Simulation summary

Experiment gives LaNiO2 (P4/mmm) a = 3.958, c = 3.363 Å (infinite-layer tetragonal, 300 K, powder XRD). According to vdW-DF2, infinite-layer LaNiO2 has an a of 4.072 Å and a c lattice constant of 3.447 Å.

At the B3LYP level, tetragonal terbium(III) phosphate (No. 141) (remark: 4f levels left out) shows a computed Eg of 8.01 eV.

At the DFT-LDA level, NbMn2 (P63/mmc) shows an average volume per atom of 12.4 Å³/atom.

Measurements on CsCl (Pm-3m) find a zone-centre LO phonon of 165 cm⁻¹ (CsCl type, infrared reflectivity oscillator fit). At the HSEsol level, alpha-caesium chloride shows a highest vibrational frequency at Γ including longitudinal-transverse optical splitting of 159 cm^-1 and a wavenumber of the LO mode at the zone centre of 159 cm^-1.

As measured, Ta (Im-3m) has a bulk modulus of 196.3 GPa (bcc, polycrystal, 298 K). According to r2SCAN meta-GGA, Ta (Im-3m) has a bulk modulus K of 204 GPa.

Experimentally, NaInO2 (R-3m) has a band gap of 3.9 eV (powder). According to LC-ωPBE, rhombohedral sodium indate (No. 166) (r2SCAN-optimized structure) has a computed Eg of 8.91 eV.

According to optB86b-vdW, monoclinic Li3NiCoMnO6 (No. 5) has a spin magnetic moment of Ni of 1.42 Bohr magnetons and a spin magnetic moment of Mn of 2.42 Bohr magnetons.

According to HSEsol, Tl3VS4 (I-43m) has a formation energy per atom of -0.64 eV atom⁻¹.

Experiment gives MnGeO3 (Pbca) a volume of 12.07 Å³/atom (diffraction). According to DFT (PBE), orthopyroxene manganese metagermanate has an average volume per atom of 12.7 Å³/atom.

Experiment gives Na2Zn3(SeO3)4 (C2/c) a volume of 14.16 Å³/atom (293 K, diffraction). According to PBE0, monoclinic Na2Zn3(SeO3)4 (No. 15) has an average volume per atom of 14.8 Å³/atom.

When InP (F-43m) is measured, the static permittivity is 12.4 (300 K). At the PBE+D3 level, zinc-blende InP (F-43m) shows a low-frequency dielectric constant of 14.1.

In the lab, PrNi (Cmcm) shows a volume of 22.06 Å³/atom (diffraction). At the HSE06 hybrid DFT level, PrNi (Cmcm) shows an average volume per atom of 22.3 Å³/atom.

Experiment gives NiAl (Pm-3m) a C44 of 116.8 GPa (single crystal). According to PBE0, B2 nickel monoaluminide has an elastic stiffness constant C33 of 249 GPa, an elastic stiffness constant C44 of 120 GPa and an elastic stiffness constant C66 of 120 GPa.

At the r2SCAN meta-GGA level, Ba2ZnSi2O7 (C2/c) (on the r2SCAN+D4 structure) shows an ε∞ of 3.00.

At the DFT (PBE) level, beta-lithium metagallate shows a formation energy per atom of -2.02 eV atom⁻¹.

At the optB88-vdW level, ScAu2 (I4/mmm) shows an average volume per atom of 18.6 Å³/atom.